Compound; Symmetry; Case; expt.; Functional; Remark; Result
MgZn3O4; Amm2, #38; -; -; LDA; doubtful: it includes the strain energy of another functional's geometry; E_f -1.97 eV atom⁻¹
HgZn2O3; R3; +3.6% biaxial strain in the (0001) plane; -; PBEsol; -; perpendicular strain ε⊥ along the (0001) normal -3.588 %
zinc-blende GaN; F-43m; -; -; PBE; -; total energy per atom referenced to the wurtzite (B4) structure 5.12 meV/atom
Mg2CoAg; P4/mmm, #123; -; -; PBEsol; -; "crystal density 5.803 g/cm3; mean distance to the closest neighbouring atom 2.666 Å; lattice parameter a 3.100 Å; unit-cell parameter c 6.416 Å; average of the 13 shortest interatomic distances from the Mg site 2.846 Å"
In5BN4P2; P3m1, #156; -; -; PBEsol; -; E_f 0.01 eV atom⁻¹
Ni6BSi2; P-62m, #189; -0.5% biaxial strain in the (0001) plane; unstrained Ni6BSi2 (P-62m): volume 10.38 Å³/atom (diffraction); PBE; -; average volume per atom 10.3 Å3/atom
In2GaP3; Imm2; -; -; HSEsol; -; calculated electronic band gap 1.67 eV
SnSi3C2Ge2; Pmm2, #25; +2.4% biaxial strain in the (001) plane; -; PBEsol; -; average volume per atom 16.8 Å3/atom
PbSi5N8; Pm, #6; -; -; PBE; -; average of the 4 shortest interatomic distances from the Pb site 2.096 Å
RbAlO2; Fd-3m; -; volume 15.47 Å³/atom (diffraction); PBEsol; -; average volume per atom 16.3 Å3/atom
Ba3MnV2O9; P63/mmc; -; -; PBE+U; -; "lattice parameter a 5.817 Å; unit-cell parameter c 14.14 Å"
ZnTe; P6_422, #181; -; ZnTe (F-43m): volume 28.22 Å³/atom (diffraction); bond-order (force field); doubtful: it relaxed to a cell whose proportions differ from the given one's by over 8%; average volume per atom 24.6 Å3/atom
SnSSe; P-3m1; +1% biaxial strain in the (0001) plane; -; PBE+D3(BJ); -; "hole eff. mass (directional harmonic avg.) 0.616 m0; E(ε) − E(0) 1.880 meV/atom; average in-plane stress (tensile positive) 1.229 GPa"
W2SSe3; P3m1, #156; -; -; PET-OMat-S (machine-learned potential); doubtful: it includes the strain energy of another functional's geometry; E_f -0.59 eV atom⁻¹
Ta2CrO6; P42/mnm; -; -; r²SCAN; -; maximum local spin moment 3.620 μ_B
WMoS4; R3m, #160; -; -; GFN1-xTB (tight binding); doubtful: it relaxed to a cell whose proportions differ from the given one's by over 8%; average volume per atom 17.1 Å3/atom
InSc5GaN7; Cm, #8; -; -; PBEsol; -; average volume per atom 11.2 Å3/atom
MgZnO2; P3m1, #156; +3% biaxial strain in the (0001) plane, other dimensions held; -; PBEsol; doubtful; hole eff. mass (directional harmonic avg.) 0.690 m0
Sr2CuSbO6; Fm-3m, #225; -; -; PBEsol; -; "lattice parameter a 7.879 Å; crystal density 6.199 g/cm3; mean distance to the closest neighbouring atom 2.126 Å"
W2MoSi6; C222; +4.5% uniaxial strain along [100]; -; PBE; -; average volume per atom 14.0 Å3/atom
CoNi2Si6; P-3m1, #164; +0.75% biaxial strain in the (0001) plane; -; GFN1-xTB (tight binding); -; average volume per atom 14.5 Å3/atom
RbSn2PCl6; P4/mmm, #123; +2.4% biaxial strain in the (100) plane; -; PBE+D3(BJ); -; average DOS within approximately ±0.2 eV of the Fermi level 1.456 states/eV per atom
RuRhAl2; P4/mmm; +2% uniaxial strain along [110], other dimensions held; -; PBE; without LO-TO splitting; ω_max(Γ) 363 cm⁻¹
GeBi2S2Te2; Imm2, #44; -; -; PBE; -; E_f -0.13 eV atom⁻¹